First-principles data

compound	space group	case	functional	remark	result	experimental value
LaOH	No. 70	P = 6 GPa	hybrid DFT (HSE06)	-	calculated smallest direct gap 3.246 eV	-
PtCo3Si4	R3	-	DFT (PBEsol)	-	formation energy -0.60 eV per atom	-
Sr3NiIrO6	R-3c	-	PBE+U	-	largest spin moment on one atom 1.770 μB	ordered moment 1.5 μB (rhombohedral chain structure (K4CdCl6-type), for Ni, 2 K, neutron powder diffraction)
ordered Ga1.5Al0.5BP3	No. 187	-	vdW-DF-cx	doubtful: it includes the strain energy of another functional's geometry	formation energy 0.31 eV per atom	-
8H-ZnS	-	+0.8% (0001) biaxial strain	DFT (r2SCAN)	-	lattice constant a 3.839 Å; lattice constant c 24.78 Å; density 4.091 g/cm³; mean distance to the nearest neighbour 2.337 Å; shortest distance from Zn to its first shell of neighbours 2.335 Å; longest distance from Zn to its first shell of neighbours 2.345 Å	unstrained ZnS (8H, P63mc): a = 3.82, c = 24.96 Å; unstrained ZnS (phase not stated): density 4.04 g/cm³
IrCu	No. 123	in the AlCu lattice	DFT (LDA)	doubtful	net magnetic moment 0.00 μB per atom	-
ordered Ba0.5Sr0.5ZrO3	No. 123	-	PBEsol+SOC	-	volume 14.4 Å³ per atom	-
Zr3Sn3N8	R3	-	DFT (LDA)	doubtful	hole mass (harmonic mean over directions) 2.908 m_e	-